How well do first-principles methods describe Sr3Sc2Ag2O5Se2 (I4/mmm)?

Lattice constant a: calculated: DFT (r2SCAN) 4.134 Å | expt.: 4.134 Å (powder XRD)
Band gap: calculated: TASK 2.38 eV; DFT-PBEsol 1.30 eV; hybrid DFT (HSE06) 2.32 eV; r2SCAN+D3(BJ) 1.83 eV; vdW-DF-C09 1.29 eV; DD-RSH-CAM 2.98 eV; DFT (LDA) 1.15 eV; DFT (r2SCAN) 1.77 eV | expt.: 2.4 eV (polycrystal, 295 K, diffuse reflectance)
Lattice constant c: calculated: DFT (r2SCAN) 28 Å | expt.: 27.808 Å (powder XRD)